First-principles data

We ran GFN1-xTB (tight binding) on Ge (germanium) (No. 206) (at a pressure of 3 GPa) and found that its theoretical band gap is 0.00 eV.
When Mg3Zn5O8 (Pm) (+1% uniaxial strain along [001]) is calculated with DFT-PBE, the theoretical band gap is 1.53 eV.
Experiment gives SnS2 (P63mc) a band gap of 2.22 eV (4-layer polytype, optical absorption). We ran LDA (VWN) on 4H-tin(IV) sulfide (No. 186) and found that its theoretical band gap is 0.88 eV.
We ran DFT-r2SCAN on Co2Pd (I4/mmm) and found that its theoretical band gap is 0.00 eV.
We ran SCAN on CrMoO6 (No. 11) (biaxially strained by -2.25% in the (001) plane) and found that its theoretical band gap is 1.41 eV.
We ran DFT-r2SCAN on WMoGe2Si2 (No. 123) and found that its theoretical band gap is 0.00 eV.
When Y2MnSe4 (No. 227) (constrained to the Y2ZnSe4 lattice) is calculated with DFT-HSE06, the theoretical band gap is 1.59 eV.
Experiment gives AgCl (rock-salt, Fm-3m) a band gap of 3.2 eV (300 K, indirect). We ran DFT-r2SCAN on AgCl (silver(I) chloride) (No. 186) and found that its theoretical band gap is 1.55 eV.
We ran DFT-PBEsol on β-niobium oxide phosphate (No. 62) (-1% uniaxial strain parallel to [100]) and found that its theoretical band gap is 2.37 eV.
We ran HSE06@PBE on Ga4Al2P5Sb (Cm) (+1.6% biaxial strain in the (010) plane, other dimensions held) and found that its theoretical band gap is 1.19 eV.
When VNbO4 (No. 44) is calculated with DFT (LDA), the theoretical band gap is 0.00 eV.
We ran DFT-PBEsol on IrNi (No. 123) and found that its theoretical band gap is 0.00 eV.
When a nanosheet of MnFeTe2 (in-plane uniaxial ε = +2%, ⊥ shortest lattice translation) is calculated with DFT-PBE, the theoretical band gap is 0.00 eV.
When InGa3Te4 (No. 156) is calculated with HSE06@PBE, the theoretical band gap is 0.68 eV.
We ran DFT-PBE on NaLaTi2Se6 (No. 123) and found that its theoretical band gap is 0.00 eV.
When TiTa5Ru6 (No. 10) (under biaxial strain of -3% in the (010) plane, other dimensions fixed) is calculated with AM05, the theoretical band gap is 0.00 eV.
We ran GFN1-xTB (tight binding) on SnGe4Si7 (No. 8) (+0.75% uniaxial strain parallel to [010]) (remark: doubtful: the gap is so narrow that the bands may be crossed or inverted) and found that its theoretical band gap is 0.14 eV.
We ran HSE06@PBE on InGaAl2S6 (P-3m1) and found that its theoretical band gap is 1.74 eV.
We ran DFT (LDA) on TiPtS2Se2 (No. 10) (remark: doubtful: the gap is so narrow that the bands may be crossed or inverted) and found that its theoretical band gap is 0.12 eV.
We ran PW91 on a nanosheet of Mo2SeS3 (uniaxially strained by +1.6% along a shortest lattice vector, transverse dimensions unchanged) and found that its theoretical band gap is 1.65 eV.
When Ti6GaPb (No. 187) is calculated with DFT-PBE, the theoretical band gap is 0.00 eV.
When Ba2HfTe4 (No. 139) (under biaxial strain of +2.4% in the (001) plane, other dimensions fixed) is calculated with DFT-PBE, the theoretical band gap is 0.00 eV.
We ran DFT-HSE06 on In4TeSe2S (No. 42) and found that its theoretical band gap is 0.39 eV.
We ran BLYP on GeZrO4 (No. 115) (constrained to the HfZrO4 lattice) (remark: doubtful: the gap is so narrow that the bands may be crossed or inverted) and found that its theoretical band gap is 0.04 eV.